DFT (r2SCAN) predicts that SRO (SrRuO3) [I4/mcm, tetragonal] (+1% uniaxial strain along [001]) has an average volume per atom of 12.2 Å3/atom. Experimentally, unstrained SrRuO3 (Pnma) has a volume of 12.08 Å³/atom (diffraction).

PET-OMat-S+D3(BJ) (machine-learned potential) predicts that SrRuZnH6 (strontium ruthenium zinc hydride) [R3m, rhombohedral] has an average volume per atom of 10.6 Å3/atom.

DFT (r2SCAN) predicts that Ge2 Hf1 O8 Zr1 [I-4m2, tetragonal] (+3% biaxial strain in the (100) plane) has an average volume per atom of 12.2 Å3/atom.

DFT (PBEsol) gives C1 Si1 Sn6 [P3m1, trigonal] (+1.5% biaxial strain in the (0001) plane) an average volume per atom of 28.4 Å3/atom.

MACE-MPA-0 (machine-learned potential) gives TaNiCoCu3 intermetallic [R3m, rhombohedral] an average volume per atom of 12.4 Å3/atom.

hybrid DFT (HSE06) predicts that Al3 As2 In1 P2 [Amm2, orthorhombic] has an average volume per atom of 22.9 Å3/atom.

DFT (r2SCAN) predicts that As1 Cr1 O1 Si1 [P4/nmm, tetragonal] has an average volume per atom of 18.3 Å3/atom.

DFT (PBEsol) predicts that BaPb2V6O18 (barium lead vanadium oxide) [C2, monoclinic] has an average volume per atom of 14.9 Å3/atom.

HISS gives Bi2 S3 Sb1 Sc6 [C2/m, monoclinic] (+1.6% uniaxial strain along [010]) an average volume per atom of 21.6 Å3/atom.

hybrid DFT (HSE06) predicts that ZrRu4Zn2Ge (zirconium ruthenium zinc germanide) [P4/mmm, tetragonal] has an average volume per atom of 14.2 Å3/atom.

DFT (PBEsol) predicts that LiO [C2/m] (at 6 GPa) has an average volume per atom of 8.2 Å3/atom. Experiment gives LiO (P63/mmc) at ambient pressure a volume of 8.47 Å³/atom (diffraction).

DFT (PBEsol) predicts that β-cristobalite silica [I-42d, tetragonal] has an average volume per atom of 15.3 Å3/atom. In experiments on SiO2 (P3221), the volume is 12.56 Å³/atom (diffraction).

DFT (r2SCAN) gives KMgBi [P4/nmm] an average volume per atom of 33.7 Å3/atom.

mBEEF predicts that Hf2SnSb3 [P-4m2] has an average volume per atom of 22.9 Å3/atom.

hybrid DFT (HSE06) gives YGa intermetallic [Cmcm, orthorhombic] an average volume per atom of 24.1 Å3/atom. In experiments on YGa (Cmcm), the volume is 23.79 Å³/atom (diffraction).

DFT (PBEsol) predicts that InAgSn8 [C222] has an average volume per atom of 26.2 Å3/atom.

DFT (r2SCAN) gives NaCd2AlS4 (sodium cadmium aluminum sulfide) [I-42m, tetragonal] an average volume per atom of 24.0 Å3/atom.

PET-OMat-S (machine-learned potential) predicts that Hf2PdNi3Al2 [P-4m2] has an average volume per atom of 14.7 Å3/atom.

r²SCAN+SOC gives ZrTaRu [I4mm] an average volume per atom of 17.7 Å3/atom.

DFT-LDA gives barium sulfide (BaS) [P63/mmc, hexagonal] an average volume per atom of 30.6 Å3/atom. In experiments on BaS (Fm-3m), the volume is 32.58 Å³/atom (diffraction).

GAM gives RbK3S2 (rubidium potassium sulfide) [P-4m2, tetragonal] an average volume per atom of 36.3 Å3/atom.

MACE-MPA-0 (machine-learned potential) gives InGa2 intermetallic [C2/m, monoclinic] an average volume per atom of 21.8 Å3/atom.

optB86b-vdW predicts that MgAgAs-type LuNiSb (at 12 GPa) has an average volume per atom of 18.3 Å3/atom. Experiment gives LuNiSb (F-43m) at ambient pressure a volume of 20.04 Å³/atom (diffraction).

HSE06+D3(BJ) predicts that Br2 C1 Y2 [R-3m, rhombohedral] has an average volume per atom of 22.6 Å3/atom.